Computed values

Measurements on ReSTe (F-43m) find a volume of 21.11 Å³/atom (296 K, diffraction). Calculations on cubic ReSTe (space group F$\bar{4}$3m, No. 216) with r²SCAN yield a volume of 22 Å^3/atom.